First-principles data

Q: What does DFT-r2SCAN give for LuTaO4 (lutetium tantalum oxide) in P21?
A: The high-frequency dielectric constant ε_∞ is 4.86, the lowest optical phonon frequency ω_opt(Γ) is 114 cm-1, the max. Gamma-point phonon frequency (incl. LO/TO splitting) is 837 cm-1 and the mean infrared-active phonon frequency is 219 cm-1.
As measured, LuTaO4 (M'-type fergusonite, P2/a, P2/c) has an electronic permittivity of 4.18 (ceramic, 300 K, infrared reflectivity fit).

Q: What does r²SCAN+rVV10 give for Ba2AsBr in R-3m?
A: The E_f is -1.89 eV/atom.

Q: What does DFT-PBEsol give for Ti3ZnB4 (titanium zinc boride) in Pmmm?
A: The resistivity of a square wire of width 8 nm at 300 K is 30.4 μΩ·cm.

Q: What does r²SCAN+rVV10 give for ZrSeS2 in Pm (temperature: 300)?
A: The vdW-corrected r2SCAN phonon thermal conductivity κ_ph in the direction of best heat conduction at 300 K is 5.4 W/m·K, the isotopically pure average lattice thermal conductivity at 300 K (r2SCAN, BTE) is 3.00 W/m·K, the proportion of heat-carrying phonon scattering due to four-phonon interactions in an r2SCAN BTE calculation at 300 K is 15 % and the Λ at κ_cum/κ_L = 0.5 (r2SCAN phonon BTE, 300 K) is 10.3 nm.

Task: estimate the DFT-r2SCAN result for Li2PtGe (lithium platinum germanide) in F-43m.
Answer: cell volume per atom 13.6 Å³ per atom

Q: What does DFT-PBEsol give for the Rh-Ta-Sn compound Rh2TaSn in I4/mmm?
A: The resistivity of a square wire of width 8 nm at 300 K is 71.2 μΩ·cm.

Task: estimate the DFT-r2SCAN result for LuScS3 (lutetium scandium sulfide) in R3c.
Answer: r2SCAN electronic dielectric constant 6.67

Task: estimate the DD-r²SCANH with spin-orbit coupling result for NaPb2Br5 (sodium lead bromide) in I4/mcm.
Answer: DD-r²SCANH E_g(min. direct) − E_g(fundamental) 0.00 eV

Task: estimate the DFT-PBE result for BaZnO2 (barium zinc oxide) in P3121.
Answer: net magnetization 0.00 μB/atom

Task: estimate the DFT-r2SCAN result for Li2SnF4 (lithium tin fluoride) in C2/m.
Answer: E_f -2.77 eV/atom

Q: What does r²SCAN+rVV10 give for LiAuSe2 (lithium gold selenide) in C2/c?
A: The ρ is 7.31 g/cm³, the energy above the convex hull of competing phases is 91 meV/atom, the atomization energy per atom is 3.20 eV/atom and the total DOS at the Fermi energy is 0.08 per eV per atom.

Q: What does DFT-r2SCAN give for Sc2Zr3Si3 (scandium zirconium silicide) in P63/mcm?
A: The root mean square Fermi velocity is 2.75 10⁵ m/s.